MnGa4 (space group Im-3m) | SCAN | formation energy -0.1 eV/atom
orthorhombic CuTe | r²SCAN+rVV10 | formation energy -0.1 eV/atom; vs expt.: formation enthalpy -23.19 kJ/mol (powder, 298 K, high-speed emf)
Fe7C3 (space group Pnma) | r²SCAN+D3 | formation energy 0.2 eV/atom
AgIO3 (space group Pca21) | MS2 | formation energy -0.3 eV/atom; vs expt.: formation enthalpy -169 kJ/mol (orthorhombic, 298 K)
Li2Mo2O5(SeO3)2 (space group Pmn21) | HSE06+D3 | formation energy -1.6 eV/atom
Ni2ZrAl (space group Fm-3m) | hybrid DFT (HSE06) | formation energy -0.6 eV/atom
Ba3Gd2P4S16 (space group Pbcn) | r²SCANh | formation energy -1.4 eV/atom
C15 RbBi2 | RPBE | formation energy -0.3 eV/atom
Ba2SmInTe5 (space group Cmc2_1) | vdW-DF3-opt2 | formation energy -1.3 eV/atom
ZnB12O14(OH)10 (space group P2_1/c) | vdW-DF3-opt2 | formation energy -2.0 eV/atom
half-Heusler TiNiSn | vdW-DF3-opt2 | formation energy -0.6 eV/atom
NbRh3 (space group Pm-3m) | r²SCANh | formation energy -0.7 eV/atom
LaRhO3 (space group Pnma) | DFT (PBEsol) | formation energy -2.2 eV/atom
Ni3P (space group I-4) | vdW-DF-cx | formation energy -0.5 eV/atom; vs expt.: formation enthalpy -47.83 kcal/mol (298 K)
Lu5Si3 (space group P6_3/mcm) | DFT (r2SCAN) | formation energy -0.8 eV/atom
Li4GeS4 (space group Pnma) | LAK | formation energy -1.2 eV/atom